Crystal; Symmetry; System; Method; Remark; Result; observed
CsCl-type MgPd; Pm-3m; -; PBEsol; -; formation energy -0.70 eV/atom; -
Ta2Nb2CN3; P4/mmm; -; PBEsol; -; N(E) within ~0.2 eV of EF 0.463 states/eV per atom; -
hexagonal NiCd; P-6m2; -; LDA; doubtful; mean atomic volume 14.3 A^3/atom; NiCd (Fd-3m): volume = 15.41 Å³/atom (293 K, diffraction)
Zn2In2O5; -; isolated sheet; PBEsol; -; ionization potential 8.05 eV; -
monoclinic TaZr3Si2Ge2; Pm; -; LAK; -; calculated Eg 0.00 eV; -
orthorhombic Hf2ZrSnO8; Amm2; -; TPSS; -; calculated Eg 3.06 eV; -
monoclinic AlIn3N4; Cm; -2.25% (010) biaxial strain; PET-OMAD-S+D3(BJ) (machine-learned potential); -; mean atomic volume 13.5 A^3/atom; -
cubic PtFe; Pm-3m; -; r2SCAN+rVV10; not the ground state; "N(E) within ~0.2 eV of EF 1.106 states/eV per atom; mean carrier speed at the Fermi energy 3.722 10⁵ m/s; spin polarisation near the Fermi level -72.20 %; highest spin magnetic moment among all atomic sites 3.288 μB"; PtFe (chemically ordered): ordered moment = 2.8 μB (for Fe, neutron diffraction)
tetragonal Ba2ScGaO4F2; I4/mmm; +1% (110) biaxial strain; LDA; -; mean atomic volume 13.2 A^3/atom; -
trigonal HfRuN2; P-3m1; -; AM05; -; "density of states at the Fermi energy 0.772 states/eV per atom; mean carrier speed at the Fermi energy 2.091 10⁵ m/s"; -
monoclinic RhCuAl2; C2/m; -; PBE; -; "N(E) within ~0.2 eV of EF 0.346 states/eV per atom; mean carrier speed at the Fermi energy 7.027 10⁵ m/s"; -
tetragonal PdAgAl4; P4/mmm; -; SCAN; doubtful: it includes the strain energy of another functional's geometry; formation energy -0.26 eV/atom; -
AlGa2P3; Imm2; -; GFN1-xTB (tight binding); -; mean atomic volume 22.1 A^3/atom; -
hexagonal NbPI; P-6m2; at 1 GPa; LDA; -; N(E) within ~0.2 eV of EF 0.580 states/eV per atom; -
orthorhombic SnSi3O8; Fmm2; -; PBE; -; me* 0.81 m_e; -
tetragonal silicon(IV) oxide (SiO2); I4/mmm; -; PBE; -; me* 0.58 m_e; SiO2 (amorphous): electron mass = 0.5 m_e (film, tunnelling effective mass, thermally grown thin oxide, Fowler-Nordheim tunnelling)
cubic TiMg; Pm-3m; -; PBE; -; "N(E) within ~0.2 eV of EF 0.876 states/eV per atom; mean carrier speed at the Fermi energy 2.018 10⁵ m/s; GH 33.11 GPa; Young's modulus (Voigt–Reuss–Hill average) 86.08 GPa; single-crystal elastic constant C11 82.76 GPa; single-crystal elastic constant C12 66.26 GPa"; -
orthorhombic HfSnO4; Cmmm; -; HSE06@PBE; -; calculated Eg 4.18 eV; -
monoclinic Ta2NbMoC4; C2/m; -1.5% (100) biaxial strain; PBEsol; -; "N(E) within ~0.2 eV of EF 0.325 states/eV per atom; strain-induced change in total energy 9.972 meV per atom; average of the two in-plane principal stresses (tension taken as positive) -9.556 GPa"; -
Mg3Al2N4; C2/c; -; PET-OMat-S (machine-learned potential); -; mean atomic volume 11.1 A^3/atom; -
PbSb2O6-type CaSb2O6; P-31m; +1.5% uniaxial strain along [1-100]; PBEsol; without LO-TO splitting; maximum zone-center phonon frequency (no LO-TO splitting) 646 1/cm; -
orthorhombic WMo6; Fmmm; -; PET-OMat-S (machine-learned potential); -; formation energy 0.00 eV/atom; -
trigonal GaGe2SbTe5; P3m1; +0.75% (0001) biaxial strain; rVV10; -; "strain-induced change in total energy 0.570 meV per atom; average of the two in-plane principal stresses (tension taken as positive) 0.468 GPa"; -
monoclinic Mo4S7Se; Cm; -1.6% (100) biaxial strain; PBE+D3(BJ); -; mean atomic volume 17.1 A^3/atom; -